First-principles data

PET-MAD-S 1.6 (machine-learned potential) run on δ-AuSn, biaxial ε∥ = -0.8%, (112̄0) plane finished: average volume per atom = 22.8 Å3/atom; vs experiment: unstrained AuSn (P63/mmc): volume 22.35 Å³/atom (diffraction)
DFT (PBE) run on rock salt lanthanum phosphide finished: average volume per atom = 27.9 Å3/atom; vs experiment: volume 27.34 Å³/atom (diffraction)
r2SCAN meta-GGA run on LaLuO3 in P-6m2 finished: average volume per atom = 20.0 Å3/atom
DFT (PBEsol) run on Ni3RhAl4 in Im-3m finished: average volume per atom = 12.2 Å3/atom
PET-OMat-S+D3(BJ) (machine-learned potential) run on Rb₂Sb₂Al₂O₇ in P3̄m1, no. 164 finished: average volume per atom = 18.3 Å3/atom
DFT (PBEsol) run on beta-silicon carbide, +0.8% [110] uniaxial strain finished: average volume per atom = 10.4 Å3/atom; vs experiment: unstrained SiC (F-43m): volume 10.35 Å³/atom (diffraction)
DFT (PBEsol) run on rock salt magnesium sulfide finished: average volume per atom = 17.4 Å3/atom; vs experiment: volume 17.61 Å³/atom (diffraction)
r2SCAN meta-GGA run on rock salt lanthanum antimonide in Fm3̄m, no. 225 finished: average volume per atom = 35.3 Å3/atom; vs experiment: volume 33.93 Å³/atom (diffraction)
DFT (PBEsol) run on TiW2 in I4/mmm finished: average volume per atom = 15.6 Å3/atom
DFT (PBEsol) run on rock salt lithium bromide in Fm3̄m, no. 225 finished: average volume per atom = 19.8 Å3/atom; vs experiment: volume 20.81 Å³/atom (diffraction)
DFT (PBEsol) run on ordered Sn₀.₂₅Si₀.₇₅ in Fmm2, no. 42, biaxial ε∥ = +0.5%, (001) plane finished: average volume per atom = 24.6 Å3/atom
r2SCAN meta-GGA run on PdTe2 in P-3m1 finished: average volume per atom = 25.1 Å3/atom; vs experiment: volume 23.90 Å³/atom (113 K, diffraction)
PET-MAD-S 1.6+D3(BJ) (machine-learned potential) run on MgGeN₂ (magnesium germanium nitride) in R3̄m, no. 166, biaxial ε∥ = +3%, (0001) plane finished: average volume per atom = 9.7 Å3/atom
DFT (PBE) run on InAlN2 in R-3m, +1% biaxial strain in the (0001) plane finished: average volume per atom = 11.0 Å3/atom
PET-OMat-S (machine-learned potential) run on wurtzite CdTe in P63mc finished: average volume per atom = 36.4 Å3/atom; vs experiment: CdTe (F-43m): volume 34.01 Å³/atom (diffraction)
PBE+D4 run on ordered Rb₀.₅Na₀.₅Br in P4/mmm, no. 123 finished: average volume per atom = 36.0 Å3/atom